Computed values

crystal	symmetry	case	theory	remark	result	lab value
Na2Pd3O4	Immm	(001) surface	HSE06, as a correction to r2SCAN+rVV10	-	ionisation energy calculated with HSE06 2.24 eV; HSE06 electron affinity 0.24 eV	-
chalcopyrite copper aluminium ditelluride	-	(1 1 0) slab	HSE06, as a correction to r2SCAN+rVV10	-	ionisation energy calculated with HSE06 5.41 eV; HSE06 electron affinity 3.16 eV	-
lanthanum oxysulphate	C2/c	(2 0 -1) slab	HSE06, as a correction to r2SCAN+rVV10	-	ionisation energy calculated with HSE06 7.20 eV; HSE06 electron affinity 0.43 eV	-
CsCd(NO3)Br2	P63/mmc	(11-20) surface	HSE06, with the vacuum from r2SCAN+rVV10	-	ionisation energy calculated with HSE06 7.52 eV; hybrid-functional (HSE06) electron affinity at the most stable facet 2.73 eV	-
Zn4CdS5	I-4	(3 1 2) slab	HSE06, as a correction to r2SCAN+rVV10	-	ionisation energy calculated with HSE06 6.75 eV; hybrid-functional (HSE06) electron affinity at the most stable facet 3.66 eV	-
InGeTe3	R-3	(0001) slab	HSE06, as a correction to r2SCAN+rVV10	-	ionisation energy calculated with HSE06 5.56 eV; HSE06 electron affinity 4.54 eV	-
hexagonal perovskite barium nickel trioxide	-	(10-10) slab	HSE06, as a correction to r2SCAN+U+rVV10	-	ionisation energy calculated with HSE06 5.22 eV; hybrid-functional (HSE06) electron affinity at the most stable facet 1.97 eV	-
Rb2Te5	C2/m	(1 1 0) slab	HSE06, as a correction to r2SCAN+rVV10	-	ionisation energy calculated with HSE06 3.54 eV; hybrid-functional (HSE06) electron affinity at the most stable facet 2.87 eV	-
Zn2GeTe4	I-42m	(1 0 1) slab	HSE06, as a correction to r2SCAN+rVV10	-	ionisation energy calculated with HSE06 5.47 eV; hybrid-functional (HSE06) electron affinity at the most stable facet 4.41 eV	-
HgCu2SiTe3Se	Cm	(2 2 1) slab	HSE06, as a correction to r2SCAN+rVV10	about 0.4 eV less on a face of like energy; a learned potential puts a cut that couldn't be used 0.07 J/m² lower	ionisation energy calculated with HSE06 5.29 eV; hybrid-functional (HSE06) electron affinity at the most stable facet 4.59 eV	-
zinc blende magnesium monoxide	-	(1 1 0) slab, atoms: as cut	HSE06, as a correction to r2SCAN	-	ionisation energy calculated with HSE06 6.46 eV; HSE06 electron affinity 1.19 eV	MgO (Fm-3m): ionisation energy = 6.7 eV (MIES), electron affinity = 1.2 eV
orthorhombic strontium zirconium trioxide	Pnma	(0 1 0) slab	HSE06, as a correction to r2SCAN+rVV10	-	ionisation energy calculated with HSE06 5.85 eV; hybrid-functional (HSE06) electron affinity at the most stable facet 0.51 eV	-
lithium silicofluoride	P321	(11-20) slab	HSE06, as a correction to r2SCAN+rVV10	-	ionisation energy calculated with HSE06 10.40 eV; HSE06 electron affinity -0.74 eV	-
AlAsO4	P3121	(01-12) surface	HSE06, as a correction to r2SCAN+rVV10	-	ionisation energy calculated with HSE06 9.45 eV; HSE06 electron affinity 3.13 eV	-
FeSb3O7	C2221	(1 1 0) slab	HSE06, as a correction to r2SCAN+rVV10	a learned potential puts a cut that couldn't be used 0.07 J/m² lower; the crystal distorts in a learned potential	ionisation energy calculated with HSE06 5.26 eV; hybrid-functional (HSE06) electron affinity at the most stable facet 4.82 eV	-
Ag2MoO4	Fd-3m	(100) surface	HSE06, as a correction to r2SCAN+rVV10	-	ionisation energy calculated with HSE06 6.97 eV; HSE06 electron affinity 3.39 eV	-
ZrTl2Br6	R-3	(0001) slab	HSE06, as a correction to r2SCAN+rVV10	-	ionisation energy calculated with HSE06 7.30 eV; HSE06 electron affinity 3.74 eV	-
caesium aluminate	Fd-3m	(1 1 1) slab	HSE06, as a correction to r2SCAN+rVV10	from the mean of two faces 1.7 eV apart; about 0.6 eV less on a face of like energy	ionisation energy calculated with HSE06 5.30 eV; hybrid-functional (HSE06) electron affinity at the most stable facet -1.05 eV	-
Sm2O2Te	I4/mmm	(0 0 1) slab	HSE06, as a correction to r2SCAN+rVV10	about 1.8 eV less on a face of like energy; 4f levels left out	ionisation energy calculated with HSE06 6.49 eV; hybrid-functional (HSE06) electron affinity at the most stable facet 4.34 eV	-
zinc telluride	F-43m	(1 1 0) slab	HSE06, as a correction to r2SCAN+rVV10	-	ionisation energy calculated with HSE06 5.59 eV; HSE06 electron affinity 3.16 eV	ionisation energy = 5.76 eV ((110) face); ZnTe (F-43m): electron affinity = 3.5 eV (approximate value)
HgCaO2	R-3m	(01-12) slab	HSE06, as a correction to r2SCAN+rVV10	-	ionisation energy calculated with HSE06 6.32 eV; HSE06 electron affinity 2.50 eV	-
4H-gallium monoselenide	-	(0001) slab	HSE06, as a correction to r2SCAN+rVV10	-	ionisation energy calculated with HSE06 5.33 eV; hybrid-functional (HSE06) electron affinity at the most stable facet 3.62 eV	GaSe (P-6m2): ionisation energy = 5.4 eV (ultraviolet photoemission in ultrahigh vacuum); GaSe (phase not stated): electron affinity = 3.35 eV
MoSb2O6	C2/m	(0 0 1) slab	HSE06, as a correction to r2SCAN+rVV10	the crystal distorts in a learned potential	ionisation energy calculated with HSE06 6.99 eV; HSE06 electron affinity 4.50 eV	-
MgTeO4	P21/c	(0 1 1) slab	HSE06, as a correction to r2SCAN+rVV10	-	ionisation energy calculated with HSE06 9.18 eV; hybrid-functional (HSE06) electron affinity at the most stable facet 5.57 eV	-